Simulation summary

With HSE06, we obtain for Ni$_{5}$Ta (100) (No. 65) (thickness t = 9.0 Å) a theoretical energy band gap of 0.00 eV.

With vdW-DF-cx, we obtain for a (100) slab of Al$_{2}$BaS$_{4}$ (≈8-Å-thick layer with the outermost S substituted by Te, indices in the ordered crystal's lattice basis) a theoretical energy band gap of 2.60 eV.

With r2SCAN, we obtain for BrTl (11$\bar{2}$0) (No. 194) (thickness t = 11.2 Å) a theoretical energy band gap of 2.45 eV. When bulk BrTl (Pm-3m) is measured, the band gap is 2.68 eV.

Calculations on Ag$_{2}$AlBO$_{4}$ (No. 82) with HSE06 yield a theoretical energy band gap of 2.47 eV.

With HSE06, we obtain for AsCa$_{2}$MgSb (100) (No. 36) (thickness t = 4.4 Å) a theoretical energy band gap of 1.02 eV.

Calculations on CuMg$_{4}$Pd$_{5}$ (110) (No. 123) (thickness t = 8.9 Å) with HSE06 yield a theoretical energy band gap of 0.00 eV.

Calculations on AuV$_{6}$ (10$\bar{1}$0) (No. 148) (thickness t = 6.4 Å) with r²SCAN+D3(BJ)-ATM+SOC yield a theoretical energy band gap of 0.00 eV.

Calculations on the (11-20) surface of CaAg2Se2 (P-3m1) (8.6 Å film) with mBEEF yield a theoretical energy band gap of 1.33 eV.

With PBEsol, we obtain for CoFe$_{6}$ (No. 139) a theoretical energy band gap of 0.00 eV.

With HSE06+D3, we obtain for a two-dimensional structure of SiSbTe₃ (R3̄, no. 148) (1 layer) a theoretical energy band gap of 1.56 eV. Measurements on bulk SiSbTe3 (R-3) find a band gap of 0.6 eV (powder, optical absorption edge).

Calculations on AgAu$_{6}$Sn$_{8}$ (11$\bar{2}$0) (No. 148) (thickness t = 8.1 Å) with PBEsol yield a theoretical energy band gap of 0.00 eV.

With MVS, we obtain for fcc Co (111) (thickness t = 4.0 Å) a theoretical energy band gap of 0.00 eV. Experiment gives bulk Co (A1, Fm-3m) a band gap of 0 eV (metallic, no gap).